DFT results

Q: What does r2SCAN+SOC give for AgAlTe2 (Pmn21) (+1.6% biaxial strain in the (100) plane)?
A: The cell volume per atom is 31.6 Å³ per atom.
Experimentally, unstrained AgAlTe2 (I-42d) has a volume of 29.31 Å³/atom (diffraction).

Q: What does SevenNet-l3i5 (machine-learned potential) give for NaRuF6 (R-3) (remark: doubtful: it relaxed to a cell whose proportions differ from the given one's by over 8%)?
A: The cell volume per atom is 17.1 Å³ per atom.

Q: What does BEEF-vdW give for tetragonal Mg<sub>2</sub>NbAg<sub>3</sub> (P4/mmm)?
A: The cell volume per atom is 18.5 Å³ per atom.

Task: estimate the DFT-PBEsol result for Cd3Sn3BiAs2Sb3 (Cm).
Answer: cell volume per atom 32.4 Å³ per atom